In2GaP3 (I-4m2), -3% biaxial strain in the (001) plane by DFT-PBEsol -> computed smallest valence-to-conduction band gap at the same k-point 0.832 eV
B2 potassium bromide, 2 GPa by PBEsol+SOC -> computed smallest valence-to-conduction band gap at the same k-point 4.432 eV [experimental value: KBr (Fm-3m) at ambient pressure: band gap = 7.3 eV (300 K)]
Cd3 Se1 Te2 (P3m1) by DFT-HSE06 -> computed smallest valence-to-conduction band gap at the same k-point 1.181 eV
O6 Pb1 Sr2 Zr1 (Fm-3m), 7.5 GPa by WC -> computed smallest valence-to-conduction band gap at the same k-point 3.203 eV
CdHg2S3 (P3m1), on the lattice of CdHg2Se3 by DFT-HSE06 -> computed smallest valence-to-conduction band gap at the same k-point 0.649 eV
Mg6Zn2Te7Se (Imm2), -2.25% biaxial strain in the (001) plane, other dimensions held by HSE06@PBE -> computed smallest valence-to-conduction band gap at the same k-point 0.998 eV
Al1 As3 Ga1 In1 (Cm), ε_[001] = -1%, uniaxial by PBEsol+D3 -> computed smallest valence-to-conduction band gap at the same k-point 0.713 eV
Ag1 Li7 O4 (P-43m) by PBE+D3(BJ) -> computed smallest valence-to-conduction band gap at the same k-point 2.645 eV
Zn2SSe (R3m) by B3LYP -> computed smallest valence-to-conduction band gap at the same k-point 2.991 eV
Al1 In1 N3 Sc1 (P3m1), -1% isotropic strain within the (0001) plane by r2SCANh -> computed smallest valence-to-conduction band gap at the same k-point 3.380 eV
Ge1 Mg2 O2 Se2 (Cm) by HSE06@PBE -> computed smallest valence-to-conduction band gap at the same k-point 1.682 eV
F2 Li1 Rb1 (C2/c), ε_[100] = +2%, uniaxial by DFT-PBE -> computed smallest valence-to-conduction band gap at the same k-point 6.485 eV
H3TeCCl3 (P21/c), +1% uniaxial strain along [010] by r2SCAN+D3(BJ) -> computed smallest valence-to-conduction band gap at the same k-point 3.382 eV
AlN (F-43m), +1.6% uniaxial strain along [111] by DFT-PBEsol -> computed smallest valence-to-conduction band gap at the same k-point 3.914 eV [experimental value: AlN (F-43m): smallest direct gap = 5.93 eV (film, spectroscopic ellipsometry)]
Mo1 Se3 Te1 W1, isolated sheet, uniaxial strain of -0.75% parallel to the shortest primitive vector by GLLB-SC -> computed smallest valence-to-conduction band gap at the same k-point 1.947 eV
SiO2 (P41212), at 5 GPa by HSE06@PBE -> computed smallest valence-to-conduction band gap at the same k-point 7.683 eV [experimental value: SiO2 (P42/mnm) at ambient pressure: optical gap = 8.75 eV (single crystal, 290 K, optical absorption threshold)]
Mg4 S1 Se1 Te2 (Pm), 1.5 GPa by DFT (LDA) -> computed smallest valence-to-conduction band gap at the same k-point 1.772 eV
O7 Sn5 Zn2 (C2/m) by HSEsol -> computed smallest valence-to-conduction band gap at the same k-point 0.941 eV
Ge2 Sc2 Te5 (P-3m1), -0.75% isotropic strain within the (0001) plane by DFT-HSE06 -> computed smallest valence-to-conduction band gap at the same k-point 1.058 eV
B1 magnesia, +3% isotropic strain within the (001) plane by DFT-PBE -> computed smallest valence-to-conduction band gap at the same k-point 4.054 eV [experimental value: unstrained MgO (magnesia, Fm-3m): band gap = 7.8 eV]
Br3 Cl3 Cs2 Pb1 Sn1 (Pm), 3 GPa by HSE06@PBE -> computed smallest valence-to-conduction band gap at the same k-point 1.546 eV
Ba2TiPbO6 (P4mm) by DFT-r2SCAN -> computed smallest valence-to-conduction band gap at the same k-point 1.928 eV
Ge1 Se2 Sn1, isolated sheet, isotropic in-plane strain of +4.5% by r2SCAN+rVV10 -> computed smallest valence-to-conduction band gap at the same k-point 1.658 eV
Mg3Zn5O8 (Cm) by DFT-PBEsol -> computed smallest valence-to-conduction band gap at the same k-point 1.445 eV